[DFT-PBEsol] Cu2SiO3 (No. 36): density = 4.327 g/cm³, mean distance to the nearest neighbour = 1.707 Å, lattice constant b = 6.337 Å, lattice constant c = 5.239 Å, mean distance from the O site to its 4 nearest neighbours = 2.043 Å
[WC] Sn3Ge3Si2 (Pmm2): calculated band gap = 0.00 eV
[HISS] SnTaSe4 (No. 10): calculated band gap = 0.00 eV
[DFT-r2SCAN] PbCaBa2Te4 (No. 10) (remark: without LO-TO splitting): highest zone-center phonon frequency = 163 cm-1
[MS2] Ti6Si2P (P-62m): calculated band gap = 0.00 eV
[DFT-HSE06] AcLi2NaP2 (No. 164), -1.5% biaxial strain in the (0001) plane: calculated band gap = 1.41 eV
[DFT-HSE06] BaLaAuTe3 (P21/m): calculated smallest direct gap = 1.064 eV
[AM05] rock-salt TaC, -1.5% biaxial strain in the (110) plane: calculated band gap = 0.00 eV
[PET-OMat-S (machine-learned potential)] Al3As2Sb (No. 119): shear modulus (Hill average) = 34.39 GPa, Young's modulus (Hill average) = 86.66 GPa, elastic constant C11 = 113.2 GPa, elastic constant C12 = 23.44 GPa, elastic constant C13 = 44.34 GPa, elastic constant C33 = 90.59 GPa
[mBEEF] V2SiMoC4 (No. 156): calculated band gap = 0.00 eV
[DFT-r2SCAN] CoFe3Nb2 (No. 166): net magnetic moment = 1.56 μB/atom
[PET-OMAD-S (machine-learned potential)] Ge5SSe3Te (No. 160), +1% biaxial strain in the (0001) plane: volume = 22.4 Å³/atom
[DFT-PBEsol] HgPbSnO2Cl2 (No. 8): transverse speed of sound in a polycrystal = 1.405 km/s, elastic Debye temperature = 168.6 K
[SevenNet-0+D3(BJ) (machine-learned potential)] GaIn3Se3S (No. 8): lowest optical phonon at the zone centre (negative if imaginary) = 31.84 cm⁻¹
[DFT-PBEsol] BeCuGaSe3 (Cm): formation energy = -0.55 eV/atom
[r²SCAN+D3(BJ)] 2H-NbS2 (P63/mmc), -1.2% biaxial strain in the (0001) plane: calculated band gap = 0.00 eV; vs experimental value: unstrained NbS2 (P63/mmc): band gap 0 eV (a metal, no gap)
[DFT-HSE06] Be2Si2PSb3 (No. 5): lattice constant a = 12.50 Å, lattice constant b = 5.629 Å, lattice constant c = 5.616 Å, density = 4.413 g/cm³, mean distance to the nearest neighbour = 2.306 Å, β of the conventional cell = 116.4 °
[DFT-PBEsol] NaGeAs (No. 160): volume = 23.4 Å³/atom
[PET-OMat-S (machine-learned potential)] Au4PdCa (No. 38): highest zone-centre vibration of the computed cell = 195.2 cm⁻¹
[HISS+SOC] Pb7Ge9 (No. 156), on the lattice of Sn7Ge9: density of states within about 0.4 eV of the Fermi level = 0.143 states/eV per atom
[r²SCAN+D3(BJ)] ZnBaO2 (No. 152): static dielectric constant = 13.2
[HSEsol] ZrCu2Te3 (No. 12), at 6 GPa: density of states within about 0.4 eV of the Fermi level = 0.061 states/eV per atom
[DFT-PBEsol] InPOTeSe2 (No. 1): bulk modulus = 17 GPa
[DFT-PBEsol] β′-MoO3 (P21/c), +2% biaxial strain in the (001) plane, other dimensions held: energy relative to the unstrained cell = 2.667 meV/atom, mean in-plane stress, positive in tension = 1.821 GPa